Nd2Ti2O7 (space group P21) / PBE+D3 / mean atomic volume 12.4 Å³ per atom [experimental value: volume = 12.26 Å³/atom (293 K, diffraction)]
AlB2-type lutetium diboride / PET-OMATPES (a learned potential that was trained on r2SCAN), at its own relaxed structure and not DFT's / mean atomic volume 11.2 Å³ per atom [experimental value: volume = 11.26 Å³/atom (diffraction)]
Na2In2GeSe6 (space group Cc) / revPBE+D3 / mean atomic volume 27.4 Å³ per atom [experimental value: volume = 28.33 Å³/atom (293 K, diffraction)]
klockmannite CuSe (space group P63/mmc) / LAK / mean atomic volume 21.2 Å³ per atom [experimental value: volume = 19.31 Å³/atom (diffraction)]